According to GGA-PBEsol, rutile GeO2 in P42/mnm has a computed smallest valence-to-conduction band gap at the same k-point of 1.437 eV. Experiment gives it a band gap of 4.68 eV (rutile, 10 K, optical absorption).
According to r2SCAN meta-GGA, cubic perovskite I₃KSn (at a pressure of 6 GPa) has a lattice parameter a of 5.778 angstrom, a theoretical density of 4.635 g/cc, a mean NN distance of 3.129 angstrom, a shortest I–neighbor distance in the first coordination shell of 2.889 angstrom, a distance from iodine to the furthest atom in its first coordination sphere of 2.889 angstrom and a ΔV/V_0 of -19.72 %.
At the PBE+U level, orthorhombic FeK₂LiO₃ in Cmme shows a formation energy per atom of -1.76 eV atom⁻¹.
According to MACE-MPA-0 (machine-learned potential), tetragonal Br₄Pa in I4₁/amd (remark: without LO-TO splitting) has a highest-frequency Γ mode without LO–TO splitting of 185 cm-1.
According to GGA-PBE, Pb5Hf4ZrO15 in Cmm2 (-1% biaxial strain in the (001) plane) has an average volume per atom of 14.6 Å³ per atom.
According to GGA-PBEsol, orthorhombic O₄SnTe in Pnma has a conduction-band effective mass of 1.08 m₀.
At the HSE06@PBE level, Mg2Cl3Br in P3m1 shows a computed bandgap of 5.78 eV.
According to GGA-PBEsol, tetragonal N₂NbTi in P4/mmm (-1.6% uniaxial strain parallel to [001]) has an average Poisson strain of 0.277 %.
According to r2SCAN meta-GGA, orthorhombic BaO₆PbZr₂ in Amm2 (at a pressure of 6 GPa) (remark: doubtful) has a harmonic mean of the directional hole effective masses of 1.629 m₀.
At the GFN1-xTB (tight binding) level, rock-salt AgCl in Fm-3m (+2.4% biaxial strain in the (111) plane, other dimensions held) shows a strain energy per atom of 9.454 meV atom⁻¹ and a mean in-plane stress (negative in compression) of 2.742 GPa.
At the GGA-PBE level, ScIn2GaO6 in R3 shows a formation energy per atom of -2.06 eV atom⁻¹.
According to GW (G0W0 from PBE), tetragonal AlIn₂P₃ in I4̄m2 has a computed smallest valence-to-conduction band gap at the same k-point of 1.785 eV.
At the PW91 level, monoclinic MnO₂S₂V in Pm (at a pressure of 8 GPa) (remark: doubtful) shows an average volume per atom of 12.7 Å³ per atom.
At the GGA-PBE level, rhombohedral GeSi₆Sn in R3m shows a polycrystalline shear modulus in the Voigt-Reuss-Hill approximation of 51.99 GPa, a modulus of elasticity (Hill average) of 126.8 GPa, a c11 of 150.8 GPa, a c12 of 41.59 GPa and a c13 of 33.77 GPa.
According to PET-OMAD-S (machine-learned potential), Zr3Sn3N8 in R3 has a formation energy per atom of -0.61 eV atom⁻¹.
According to GGA-PBEsol, rhombohedral Al₂InO₆Sc in R3 ((101̄0) plane strained biaxially by +2%, remaining dimensions unchanged) has a conduction-band effective mass of 0.39 m₀.
According to GGA-PBE, Ga3Nb3N8 in Pm (-1% biaxial strain in the (100) plane) has a lattice parameter a of 8.245 angstrom, a lattice parameter b of 3.314 angstrom, a cell length c of 8.161 angstrom, a theoretical density of 5.015 g/cc, a mean NN distance of 1.937 angstrom and a shortest Ga–neighbor distance in the first coordination shell of 1.909 angstrom.
At the HSE06@PBE level, orthorhombic Ga₂SeTe in Pbcm shows a computed bandgap of 0.66 eV. Experiment gives GaTe0.5Se0.5 (alloy, monoclinic, C2/m) a band gap of 1.8 eV (nanostructure, photoluminescence).
At the GLLB-SC level, GeSi3O8 in P3 (-1.5% uniaxial strain along [1-100]) shows a computed bandgap of 8.25 eV.
According to GGA-PBE, cubic CsF₃Pb has a lowest zone-centre optic mode frequency (negative when imaginary) of -49.12 cm-1.
At the GGA-PBE level, Mg2Pb in Fm-3m (at 2 GPa) shows an average volume per atom of 26.3 Å³ per atom. Experimentally, Mg2Pb (Fm-3m) at ambient pressure has a volume of 26.62 Å³/atom (diffraction).
At the DFT-LDA level, trigonal B₂CdI₈ in P3̄m1 (remark: doubtful: it includes the strain energy of another functional's geometry) shows a formation energy per atom of -0.32 eV atom⁻¹.
According to GGA-PBE, InPb2NbO6 in P4/mmm has a computed smallest valence-to-conduction band gap at the same k-point of 1.707 eV.
At the GGA-PBE level, rhombohedral Al₂AsP in R3m shows a bulk elastic modulus of 75 GPa.
According to GGA-PBE, 4H-ZnS in P63mc (-4.5% biaxial strain in the (0001) plane, other dimensions held) has a mean NN distance of 2.286 angstrom, a shortest Zn–neighbor distance in the first coordination shell of 2.286 angstrom and a distance from zinc to the furthest atom in its first coordination sphere of 2.301 angstrom.
At the PET-OMat-S (machine-learned potential) level, hexagonal ILa₂Mn₂ in P6̄m2 (remark: without LO-TO splitting) shows a highest-frequency Γ mode without LO–TO splitting of 226 cm-1.
At the GW (G0W0 from PBE) level, monoclinic BGa₂InN₄ in Cm (at a pressure of 20 GPa) shows a computed bandgap of 2.38 eV.
At the revPBE level, Cs2VPbI6 in Fm-3m (remark: without LO-TO splitting) shows a highest-frequency Γ mode without LO–TO splitting of 158 cm-1.
According to DFT-LDA, cubic CuGa₅Se₈ in F4̄3m has an average volume per atom of 20.8 Å³ per atom.
According to GGA-PBEsol, tetragonal HgPb₃S₅Sn in I4mm (at a pressure of 1 GPa) has a ΔV/V_0 of -1.643 %.
According to SevenNet-l3i5 (machine-learned potential), tetragonal O₇Pb₃Zr₂ in I4/mmm has an average volume per atom of 15.7 Å³ per atom.
According to B3LYP, rhombohedral CCuNSe in R3m has a computed bandgap of 3.42 eV.